BaIn2P2 (P21/m): theory against experiment

Volume: calculated: DFT (r2SCAN) 27.75 Å³/atom; hybrid DFT (HSE06) 27.57 Å³/atom; r²SCAN+rVV10 27.21 Å³/atom | lab: 26.92 Å³/atom (90 K, diffraction)